First-principles data

- CuRbC$_{2}$ in P4$_{2}$/mmc: HSE06 enthalpy of formation 0.3 eV/atom
- C$_{3}$H$_{4}$O$_{2}$Se in P$\bar{1}$: r²SCAN+rVV10 enthalpy of formation -0.4 eV/atom
- LuPaRh2 in Amm2: r2SCAN enthalpy of formation -0.9 eV/atom
- Al(CO$_{3}$)(OH) in Cc: HSE06 enthalpy of formation -1.9 eV/atom
- K$_{5}$NbC$_{8}$N$_{8}$ in I$\bar{4}$: r2SCAN enthalpy of formation -0.3 eV/atom
- Ni$_{3}$Co$_{2}$YSi$_{3}$ in Cmcm: r2SCAN enthalpy of formation -0.6 eV/atom
- BeSO$_{4}$ in Pc: r2SCAN enthalpy of formation -2.0 eV/atom [observed: BeSO4 (tetragonal, I-4): formation enthalpy = -1200.8 kJ/mol (298 K)]
- Be$_{3}$MgRbF$_{9}$ in R3: r2SCAN enthalpy of formation -3.5 eV/atom
- V5GaAl2 in Pmm2: PBE enthalpy of formation -0.2 eV/atom
- Cu2SnS3 in Cc: r²SCAN+rVV10 enthalpy of formation -0.4 eV/atom [observed: formation enthalpy = -264 kJ/mol (from its formation enthalpy from sulphides)]
- Pt$_{2}$ScY in Pmmn: r2SCAN enthalpy of formation -1.3 eV/atom
- Fe$_{2}$Ba$_{3}$O$_{7}$ in Ccce: r²SCAN+U enthalpy of formation -2.3 eV/atom
- C14 Cr$_{2}$Ta: r2SCAN enthalpy of formation 0.1 eV/atom [observed: Cr2Ta (Fd-3m): formation enthalpy = -26.99 kJ/mol (298 K, heat capacity combined with earlier thermochemical measurements)]
- NbK$_{4}$O$_{4}$ in I$\bar{4}$: r2SCAN enthalpy of formation -2.0 eV/atom
- MnF$_{2}$ in P$\bar{1}$: r²SCAN+U enthalpy of formation -2.9 eV/atom [observed: MnF2 (P42/mnm): formation enthalpy = -793 kJ/mol, or -2.74 eV/atom]
- Gd2Ir11B7 in Pm: r2SCAN enthalpy of formation -0.5 eV/atom
- HgVO3 in Pnma: r²SCAN+U enthalpy of formation -1.6 eV/atom
- Sc3B5C in Cmcm: r2SCAN enthalpy of formation -0.8 eV/atom
- α-CsSb in P212121: PBE enthalpy of formation -0.5 eV/atom
- Tl$_{4}$CO$_{3}$Cl$_{2}$ in Pmm2: r²SCAN+rVV10 enthalpy of formation -1.2 eV/atom
- V$_{2}$CsF$_{7}$ in Cmcm: r²SCAN+rVV10 enthalpy of formation -3.3 eV/atom
- CrNb2Se4 in C2/m: PBE enthalpy of formation -0.8 eV/atom
- VCrCuO$_{5}$ in C2/c: r2SCAN enthalpy of formation -2.0 eV/atom
- CsSr3GeCl3 in Pm-3m: r2SCAN enthalpy of formation -1.8 eV/atom